Computed values

Crystal  Space group  System  Method  Result  observed
rhombohedral Sr2CdWO6  R-3  -  r2SCAN meta-GGA  volumetric mass density 6.89 g cm⁻³; cohesive energy 5.59 eV atom⁻¹  -
NiFe2F6  C2/m  -  r2SCAN+U  formation energy -2.40 eV atom⁻¹  -
rhombohedral Sc3UZrS5  R3m  -  r2SCAN+rVV10  formation energy -1.96 eV atom⁻¹  -
hexagonal GdPt2In  P63/mmc  -  r2SCAN meta-GGA  volumetric mass density 13.42 g cm⁻³; signed distance to the hull of all other phases (positive above) -26 meV atom⁻¹; cohesive energy 5.48 eV atom⁻¹; D(E_F) 0.48 per eV per atom  -
LaIn2Sn2  P4/m  -  DFT (PBE)  formation energy -0.34 eV atom⁻¹  -
tetragonal ZrNb2Fe3C  I41/amd  -  r2SCAN meta-GGA  volume per atom 14.2 Å^3/atom  -
Cs2AuI7  I4/mmm  -  HSE06 hybrid DFT  calculated band gap 1.24 eV  -
orthorhombic LiCuMnS2  Fdd2  -  r2SCAN meta-GGA  volumetric mass density 3.56 g cm⁻³; cohesive energy 3.86 eV atom⁻¹  -
AgBiSe2  P-3m1  start: r²SCAN  G₀W₀@r2SCAN  smallest vertical quasi-particle gap at the G₀W₀ level with an r²SCAN reference 1.31 eV; offset of the smallest direct gap above the band gap in G0W0 starting from r2SCAN 0.54 eV  -
tetragonal LaHf4Zn8  P4/mmm  -  r2SCAN meta-GGA  magnetization M 0.00 μB per atom  -
HgF  I4/mmm  -  r2SCAN+D4  formation energy -1.37 eV atom⁻¹  formation enthalpy -492 kJ/mol for Hg2F2, or -1.27 eV/atom (tetragonal, 298 K)
InVO4-V  -  -  r2SCAN meta-GGA  magnetization M 0.00 μB per atom  -
rhombohedral MgPdBr6  R-3  -  r2SCAN+rVV10  formation energy -0.72 eV atom⁻¹  -
tetragonal BaRh2Sb2  P4/nmm  -  r2SCAN+rVV10  volume per atom 22.9 Å^3/atom  -
monoclinic Hf(TeO3)2  P21/c  -  DFT (PBE)  volume per atom 21.6 Å^3/atom  -
Li3WO3F3  I4/mmm  -  r2SCAN+rVV10  calculated min. direct gap 2.14 eV  -
hexagonal La5Pb3  P63/mcm  -  r2SCAN meta-GGA  max. atomic moment 0.36 μ_B; μ_0M 0.12 T; magnitude of the spin polarization at the Fermi level 72 %; E(lowest non-FM order) − E(FM) 16 meV per magnetic atom  -
hexagonal SrHgO2  P63/mmc  -  r2SCAN meta-GGA  volume per atom 20.2 Å^3/atom  SrHgO2 (P3221): volume 20.14 Å³/atom (diffraction)
trigonal Ru2CuBe3  P-3m1  spin-paired calculation  r2SCAN meta-GGA  calculated band gap 0.00 eV  -
rhombohedral Ni3InAlSe2  R-3m  -  r2SCAN meta-GGA  volume per atom 16.2 Å^3/atom  -
tetragonal Ba2Ag2FeO2Se2  I4/mmm  -  DFT (PBEsol)  volumetric mass density 7.02 g cm⁻³  -
trigonal Al4O3(BO3)2  P-3c1  -  r2SCAN meta-GGA  magnetization M 0.00 μB per atom  -
RbNbO3  P4mm  -  r2SCAN+rVV10  volumetric mass density 5.54 g cm⁻³; signed distance to the hull of all other phases (positive above) -56 meV atom⁻¹; cohesive energy 5.99 eV atom⁻¹  -
lithium niobite (LiNbO2)  -  -  HSE06 hybrid DFT  calculated min. direct gap 2.41 eV  -
triclinic CuPdF6  P-1  -  r2SCAN meta-GGA  volumetric mass density 4.95 g cm⁻³; signed distance to the hull of all other phases (positive above) -51 meV atom⁻¹; cohesive energy 3.27 eV atom⁻¹  -
orthorhombic RaLuCuSe3  Cmcm  -  r2SCAN meta-GGA  formation energy -1.76 eV atom⁻¹  -
rhombohedral Rb2SrCr2O8  R-3m  -  r2SCAN meta-GGA  magnetization M 0.00 μB per atom  -
monoclinic K2Cr5O10  C2/m  -  r2SCAN+U  volumetric mass density 4.30 g cm⁻³; D(E_F) 0.191 per eV per atom  -
tetragonal Cs2CoF6  I4/mmm  -  r2SCAN meta-GGA  magnetization M 0.11 μB per atom  -
MgNiFe4O8  R3m  -  r2SCAN+U  formation energy -1.82 eV atom⁻¹  -
Mn3Co4Sn  Im-3m  -  DFT (PBE)  magnetization M 1.63 μB per atom  -
hexagonal MgTa2B4C  P63/mmc  -  r2SCAN meta-GGA  volumetric mass density 9.34 g cm⁻³; cohesive energy 6.80 eV atom⁻¹; D(E_F) 0.10 per eV per atom  -